Calculated properties

| Crystal | Space group | Case | Functional | Remark | Result | experiment |
|---|---|---|---|---|---|---|
| ZnLa | #221 | - | DFT-PBEsol | - | cell volume per atom 25.1 A^3/atom | volume = 26.37 Å³/atom (diffraction) |
| TiHf2NbO8 | Cmm2 | +4.5% shear strain between [001] and [100] | DFT (LDA) | - | mean nearest-neighbor separation 1.992 Å; minimum distance from Nb to its nearest neighbors 1.970 Å; longest center-to-vertex distance in the Nb coordination polyhedron 2.027 Å | - |
| MoTiS4 | #187 | +1.5% shear strain between [11-20] and [1-100] | r2SCAN+D3(BJ) | - | elastic strain energy 0.838 meV/atom; tangential stress 0.989 GPa | - |
| InBSb2 | #160 | - | LAK | doubtful | mean carrier speed at the Fermi energy 4.233 10⁵ m/s | - |
| CdHgBe2S4 | P3m1 | +0.75% uniaxial strain along [0001] | HSE06@PBE | - | theoretical smallest valence-to-conduction band gap at the same k-point 1.807 eV | - |
| NiCo2Si6 | #164 | -1.2% biaxial strain in the (0001) plane | DFT-PBEsol | - | cell volume per atom 12.4 A^3/atom | - |
| tin telluride | #225 | on the lattice of GeTe | DFT-PBEsol | doubtful | density of states N(E) averaged over approximately EF ± 0.2 eV 0.119 states/eV per atom | - |
| Al2InScN4 | #6 | - | DFT-HSE06 | - | theoretical Eg 3.45 eV | - |
| Sb3GaAs4 | #156 | at 1 GPa | optB88-vdW | - | density of states N(E) averaged over approximately EF ± 0.2 eV 0.290 states/eV per atom | - |
| SnIn2PdAu4 | #25 | - | PET-OMat-S (machine-learned potential) | - | formation energy from the elements -0.16 eV/atom | - |
| ε-dititanium nitride | - | +3% uniaxial strain along [100] | DFT-PBE | - | lowest zone-center optical phonon frequency (negative if imaginary) 92.94 cm^-1 | - |
| Al4Te2SeS | #8 | - | DFT-PBEsol | - | formation energy from the elements -0.32 eV/atom | - |
| SnSi5C3Ge3 | #156 | - | PET-OMAD-S (machine-learned potential) | - | cell volume per atom 16.2 A^3/atom | - |
| SnGeSe2 | - | 2D form, +1% uniaxial strain along a shortest lattice vector | rev-vdW-DF2 | doubtful: the k-points may have missed a band edge, or a crossing of bands | VBM depth below vacuum 4.99 eV | - |
| CuPt-ordered In2AsSb | - | - | DFT-PBE | - | K0 41 GPa | - |
| hcp silver | - | - | vdW-DF | - | theoretical Eg 0.00 eV | Ag (phase not stated): band gap = 0 eV (a metal, no gap) |
| Al2NiRu | #123 | - | MACE-MPA-0 (machine-learned potential) | - | polycrystalline shear modulus in the Voigt-Reuss-Hill approximation 102.1 GPa; Hill-averaged Young's modulus 256.7 GPa; elastic stiffness c11 311.9 GPa; elastic stiffness c12 128.5 GPa; elastic stiffness c13 101.2 GPa; elastic stiffness c33 299.0 GPa | - |
| westerveldite (iron arsenide) | - | +1.5% biaxial strain in the (100) plane, other dimensions held | DFT-PBEsol | - | total magnetic moment per atom 0.00 μB/atom | - |
| MoNbS4 | - | 2D form, -2% biaxial strain in its plane | PET-OMat-S (machine-learned potential) | - | elastic strain energy 9.710 meV/atom; average in-plane stress (tensile positive) -2.561 N/m | - |
| titanium dioxide | #154 | +1.6% biaxial strain in the (0001) plane, other dimensions held | Buckingham (force field) | without LO-TO splitting | highest phonon wavenumber at q = 0 (without LO–TO splitting) 875 cm^-1 | unstrained TiO2 (rutile, P42/mnm): highest zone-centre phonon = 826 cm⁻¹ (single crystal, B2g mode) |
| hexagonal AlPdY | #189 | -1% biaxial strain in the (11-20) plane | DFT-PBE | - | density of states N(E) averaged over approximately EF ± 0.2 eV 0.721 states/eV per atom; elastic strain energy 1.672 meV/atom; mean in-plane stress σ∥ (positive = tensile) -1.297 GPa | - |
| Ta2LiKS6 | #146 | - | MACE-MPA-0 (machine-learned potential) | without LO-TO splitting | highest phonon wavenumber at q = 0 (without LO–TO splitting) 463 cm^-1 | - |
| HgSiNP | #156 | +1.5% uniaxial strain along [11-20] | PET-OMat-S (machine-learned potential) | without LO-TO splitting | highest phonon wavenumber at q = 0 (without LO–TO splitting) 923 cm^-1 | - |
| Y2CoAgBi2 | R3m | -2% biaxial strain in the (0001) plane | MACE-MPA-0 (machine-learned potential) | - | elastic strain energy 7.386 meV/atom; mean in-plane stress σ∥ (positive = tensile) -2.500 GPa | - |
| MgSnTa2O8 | Amm2 | +1% biaxial strain in the (010) plane, other dimensions held | r2SCAN0 | - | theoretical Eg 4.77 eV | - |
| VGeSi | #43 | - | DFT-r2SCAN | - | density of states N(E) averaged over approximately EF ± 0.2 eV 0.515 states/eV per atom | - |
| MgHgIn4S8 | F-43m | - | DFT-PBEsol | - | direction-averaged hole mass mh (harmonic mean) 1.145 m₀ | - |
| H2CdO2 | - | 2D form, -2% biaxial strain in its plane | HSE06@PBE | - | theoretical smallest valence-to-conduction band gap at the same k-point 3.830 eV | - |
| In3GaAs4 | R3m | - | DFT-PBE | - | cell volume per atom 28.2 A^3/atom | - |
| tetrataenite (FeNi) | - | +1% biaxial strain in the (001) plane, other dimensions held | EAM (force field) | - | lowest zone-center optical phonon frequency (negative if imaginary) 348.2 cm^-1 | - |
| ferric oxide | #167 | - | DFT-PBE | - | lattice parameter a 4.784 Å; c 13.33 Å; ρ 6.024 g/cm^3; mean nearest-neighbor separation 1.898 Å; minimum distance from O to its nearest neighbors 1.898 Å; longest center-to-vertex distance in the O coordination polyhedron 1.967 Å | a = 5.04, c = 13.76 Å (hematite), density = 5.1 g/cm³ (293 K) |
| PbSnGe2 | #115 | -0.75% uniaxial strain along [100] | DFT (LDA) | doubtful | density of states N(E) averaged over approximately EF ± 0.2 eV 0.064 states/eV per atom | - |